{"formula": "Nb2CoSi2", "sg": "Immm", "xc": "HISS", "calculated band gap [eV]": 0.00}
{"formula": "AlBN2", "sg": "No. 160", "case": "at 3 GPa", "xc": "B1WC", "calculated band gap [eV]": 4.40}
{"formula": "TiLiNO", "sg": "No. 59", "xc": "TPSSh", "calculated band gap [eV]": 1.90}
{"formula": "Pt2W", "sg": "No. 139", "xc": "TPSS", "calculated band gap [eV]": 0.00}
{"formula": "Ti3S2Te4", "sg": "No. 156", "case": "at 6 GPa", "xc": "HSE06", "calculated band gap [eV]": 0.00}
{"formula": "LiHSe", "sg": "P-1", "case": "on the lattice of InHSe", "xc": "r2SCAN+D3(BJ)+SOC", "calculated band gap [eV]": 1.81}
{"formula": "Be3Hg2S3Te2", "sg": "No. 160", "xc": "r2SCAN", "calculated band gap [eV]": 0.00}
{"formula": "HfW2O8", "sg": "P-3m1", "xc": "HSE06+D3", "calculated band gap [eV]": 5.25}
{"formula": "cubic MgO2", "experiment": "MgO2 (Pa-3): optical gap 4.41 eV (nanostructure, UV-Vis absorption)", "xc": "r2SCAN+rVV10", "calculated band gap [eV]": 4.56}
{"formula": "BaLiSb", "sg": "No. 194", "xc": "PBEsol", "calculated band gap [eV]": 0.56}
{"formula": "MoCs2OF5", "sg": "No. 107", "xc": "PBEsol0", "calculated band gap [eV]": 4.02}
{"formula": "GaIn2Ca3", "sg": "No. 65", "xc": "r2SCAN+rVV10", "calculated band gap [eV]": 0.00}
{"formula": "ZrSc4Cd", "sg": "No. 123", "xc": "PBEsol", "calculated band gap [eV]": 0.00}
{"formula": "HgCdSe2", "sg": "No. 8", "xc": "HSE06", "calculated band gap [eV]": 0.64}
{"formula": "beta-InSe", "case": "+1% uniaxial strain along [1-100]", "experiment": "InSe (P63/mmc): band gap 1.34 eV (as the energy of the lowest free exciton, at 17 K, by optical absorption, on a single crystal)", "xc": "rVV10", "calculated band gap [eV]": 0.00}
{"formula": "Zr2MoHf3C2N4", "sg": "No. 38", "xc": "PBEsol", "calculated band gap [eV]": 0.00}
{"formula": "Sn2Ge5Si", "sg": "No. 156", "case": "-1.5% uniaxial strain along [0001]", "xc": "HISS", "calculated band gap [eV]": 0.00}
{"formula": "AlAu", "sg": "P-6m2", "case": "3 + 3 superlattice", "experiment": "AlAu (phase not stated): band gap 0 eV (metallic, no gap)", "xc": "HSE06", "calculated band gap [eV]": 0.00}
{"formula": "ZrKCs2OCl5", "sg": "No. 107", "xc": "evGW0@PBEsol", "calculated band gap [eV]": 7.00}
{"formula": "NbGeP", "sg": "No. 129", "xc": "HSE06", "calculated band gap [eV]": 0.00}
{"formula": "InWV2", "sg": "No. 123", "case": "on the lattice of Ti2WIn", "xc": "PBEsol", "calculated band gap [eV]": 0.00}
{"formula": "Li2H4O2BrI", "sg": "No. 25", "case": "+1% uniaxial strain along [001], other dimensions held", "xc": "HSE06", "calculated band gap [eV]": 4.87}
{"formula": "Sn2ZnLa", "sg": "No. 129", "xc": "optB88-vdW+U", "calculated band gap [eV]": 0.00}
{"formula": "Mg2STe", "sg": "No. 156", "case": "+1.5% biaxial strain in the (0001) plane", "xc": "rSCAN", "calculated band gap [eV]": 2.16}
{"formula": "CoNb5", "sg": "No. 10", "xc": "LDA (VWN)", "calculated band gap [eV]": 0.00}
{"formula": "wurtzite CdS", "sg": "P63mc", "case": "+1% biaxial strain in the (11-20) plane", "experiment": "unstrained CdS (P63mc): band gap 2.42 eV", "xc": "B3PW91", "calculated band gap [eV]": 2.23}
{"formula": "HfSnGe2", "sg": "No. 156", "xc": "r2SCAN", "remark": "doubtful: the gap is so narrow that the bands may be crossed or inverted", "calculated band gap [eV]": 0.13}
{"formula": "Al2AsSb", "sg": "No. 160", "case": "+3% uniaxial strain along [0001]", "xc": "HSE06", "calculated band gap [eV]": 1.02}
{"formula": "Mo3TiSi2C6", "sg": "No. 156", "case": "+0.75% uniaxial strain along [0001]", "xc": "r2SCAN-L", "calculated band gap [eV]": 0.00}
{"formula": "SiC", "sg": "No. 44", "experiment": "SiC (α (hexagonal), P63mc): band gap 3.0 eV", "xc": "LDA", "remark": "doubtful: the gap is so narrow that the bands may be crossed or inverted", "calculated band gap [eV]": 0.07}
{"formula": "TaHfMoP3", "sg": "R3", "xc": "TM", "calculated band gap [eV]": 0.00}
{"formula": "SrPtWO6", "sg": "P312", "xc": "HSE06", "calculated band gap [eV]": 3.42}